DFT results

CaRu2B2 in No. 139, Ne at an interstitial site by r2SCAN → binding energy of a single interstitial Ne atom -1.90 eV, volume change on inserting one Ne atom 13.8 Å^3, Ne-induced change in net cell magnetic moment (one atom added) 0.00 Bohr magnetons
(001) CaSiP2 surface in No. 92 by r2SCAN → E_surf 0.75 J m-2
(111) Hf2ZnSb3 surface in No. 115 by r2SCAN → E_surf 0.94 J m-2
Sc2Mg2Co in I4/mmm by r2SCAN → maximum local magnetic moment 1.49 Bohr magnetons, magnetization 0.00 T, absolute spin polarisation at the Fermi level 0.00 %, energy of the lowest non-ferromagnetic order relative to the ferromagnetic state -7 meV per magnetic atom
Ni4InSb in No. 63 by r2SCAN → shear modulus 69 GPa, Young modulus 181 GPa
Ti4InN in No. 12 by r2SCAN → shear modulus 58 GPa, Young modulus 151 GPa
Zn15NiW8O32 in No. 1 by r²SCAN+U → formation enthalpy -1.68 eV/atom
Ni2Mn3O8 in No. 12 by PBEsol → maximum local magnetic moment 2.26 Bohr magnetons, magnetization 0.47 T, energy of the lowest non-ferromagnetic order relative to the ferromagnetic state -170 meV per magnetic atom
Sc3ZnGa2 in No. 63 by r2SCAN → magnetic moment 0.18 μB per atom
ZrNiCd in No. 189 by r2SCAN → cell volume per atom 17.4 Å^3/atom
(001) Ni5InAl4 surface in No. 123 by r2SCAN (remark: on (001), next to In) → r2SCAN H2(g) dissociative chemisorption barrier 0.675 eV, r²SCAN co-adsorption energy of adjacent H2 fragments -0.05 eV, r²SCAN transition state energy for dissociative chemisorption of H2 0.67 eV
lithium nitrate in No. 167 by r2SCAN → bulk modulus B 46 GPa; vs experimental value: bulk modulus = 40 GPa
AgHC2O2 in No. 14 by HSE06 → theoretical energy gap 2.84 eV
As2Te2Se in No. 166 by HSE06 → theoretical energy gap 0.82 eV; vs experimental value: As2Te2Se (amorphous): optical gap = 1.2 eV (absorption gap extrapolated to 0 K)
Gd2Ni3Si in R-3m by r²SCAN+rVV10 (remark: the magnetic order is undecided) → magnetic moment 0.00 μB per atom
TmRu2Ge2 in I4/mmm by r2SCAN → bulk modulus B 154 GPa
Ba2HfTiO6 in No. 225 by HSE06 → theoretical smallest direct band-gap energy Eg,dir 4.03 eV, density 7.34 g/cm3, signed distance to the hull of all other phases (positive above) 5 meV per atom
ZrTiC in No. 160 by r2SCAN → cell volume per atom 15.2 Å^3/atom
MgV3O7 in No. 62 by a search for hops corrected in HSE06 (with a learned potential, which alone relaxed some or all structures) → HSE06 diffusion barrier for interstitial copper along the most favourable path 0.304 eV
Sb4Te3 in No. 166 by r²SCAN+rVV10 → shear modulus 22 GPa, Young modulus 54 GPa
LuYO2(O2) in P3m1 by r²SCAN+rVV10 → theoretical energy gap 3.39 eV
Pd7B3 in No. 186 by r2SCAN → cell volume per atom 12.3 Å^3/atom
AlAsO3 in R-3, neutral Al vacancy, Al-rich by r2SCAN → energy of formation 11.47 eV
olivine-type Ca2SiSe4 by an estimate of Ce³⁺'s light (r²SCAN+U ΔSCF and a learned potential's force constants, scaled to measurement) → estimated photon energy of 5d → 4f emission from trivalent cerium 2.22 eV
(110) bct elemental tin surface in No. 139 by r2SCAN → electron work function 3.91 eV; vs experimental value: Sn (hexagonal): work function = 4.38 eV (photoelectric effect)
(10-10) Hf5Al3C surface in No. 193 by r2SCAN (remark: on (10−10), with the saddle 0.66 eV below the gas) → r2SCAN H2O(g) dissociative chemisorption barrier 0.00 eV
ferrous dititanate in No. 63 by r²SCAN+U → mean sound velocity (Debye average) 4.47 km s⁻¹, maximum sound velocity over all directions 8.68 km s⁻¹, min. single-crystal sound speed (all directions) 3.50 km s⁻¹, polycrystalline acoustic impedance 33.6 MRayl, κ_min (Cahill, 300 K) 1.32 W/(m·K)
CaTiSiO5 in C2/c by r2SCAN → formation enthalpy -3.33 eV/atom; vs experimental value: CaTiSiO5 (sphene): formation enthalpy = -619 kcal/mol
La2Pb3 in No. 2 by r2SCAN → formation enthalpy -0.72 eV/atom
Pt15VSe16 in No. 42 by r2SCAN → cell volume per atom 21.7 Å^3/atom
Dy2PbN in No. 194 by r2SCAN → minimum anti-site pair energy 4.46 eV
(101) RhAu surface in No. 123 by r²SCAN+rVV10 → E_surf 1.69 J m-2